First-principles data

| compound | symmetry | experiment | functional | volume [Å³ per atom] |
|---|---|---|---|---|
| Ag3La | Fm-3m | - | PBEsol | 21.8 |
| zinc-blende aluminium phosphide | - | - | PBE+D3(BJ) | 20.5 |
| Zn2Ru3FeGe2 | I4mm | - | PET-OMat-S (machine-learned potential) | 13.7 |
| AlGaPSb | R3m | - | MACE-MPA-0 (machine-learned potential) | 25.2 |
| PrBa2SbO6 | Fm-3m | - | SevenNet-l3i5 (machine-learned potential) | 16.5 |
| GaSb (gallium antimonide) | - | - | PBEsol | 28.5 |
| rock-salt InSe | Fm-3m | - | LDA | 23.8 |
| Al4GeO8 | C2/m | - | PBEsol | 10.1 |
| RuMo | P-6m2 | - | PET-MAD-S 1.6 (machine-learned potential) | 14.6 |
| Zn2AuMn | P4/mmm | - | PBEsol | 14.1 |
| Ru2Sc2Ca3SrO12 | R3 | - | SevenNet-l3i5 (machine-learned potential) | 12.6 |
| InGaSb2 | Cm | - | PBE | 26.3 |
| D03 CoFe3 | Fm-3m | - | MEAM (force field) | 11.6 |
| BiIn4P3 | I4mm | - | PET-MAD-S 1.6 (machine-learned potential) | 25.5 |
| GaAl3Te4 | I422 | - | PBEsol | 26.4 |
| Ag2Li3F5 | Immm | - | vdW-DF | 12.8 |
| AlInCu2O4 | C2/m | - | PBE | 12.3 |
| Sc2O3 (scandium(III) oxide) | R3m | Sc2O3 (Ia-3): volume 11.92 Å³/atom (diffraction) | SevenNet-l3i5+D3(BJ) (machine-learned potential) | 12.3 |
| Bi2Sb2S3Te3 | Cm | - | PBE+D3(BJ) | 28.6 |
| hcp magnesium metal | P63/mmc | volume 23.79 Å³/atom (diffraction) | PET-OMat-S (machine-learned potential) | 22.7 |
| zinc-blende CdS | F-43m | volume 24.81 Å³/atom (diffraction) | LDA | 24.4 |
| Y3ScCu4 | Im-3m | - | LDA | 18.2 |
| Hg2MgS2Se | P3m1 | - | PET-OMAD-S (machine-learned potential) | 25.5 |
| Al5Ni3CoRu | Amm2 | - | PBE | 12.4 |
| β-Sn-type indium(III) antimonide | - | InSb (F-43m): volume 33.98 Å³/atom (diffraction) | r²SCAN | 27.6 |
| β-tin(IV) nitride | P63/m | - | PBEsol | 16.6 |
| PdCo | C2/m | - | MACE-MPA-0 (machine-learned potential) | 13.4 |
| Pb2CGe | R3m | - | PBE | 25.9 |
| Ni2SiGe | Pmc21 | - | PET-OMat-S (machine-learned potential) | 12.9 |
| Pt3PdGe2Si2 | Pm | - | PET-MAD-S 1.6 (machine-learned potential) | 15.7 |
| Ti8Mn4Be3Os | Pm-3m | - | PBE | 13.4 |
| Al2PAs | P-4m2 | - | PBE | 22.2 |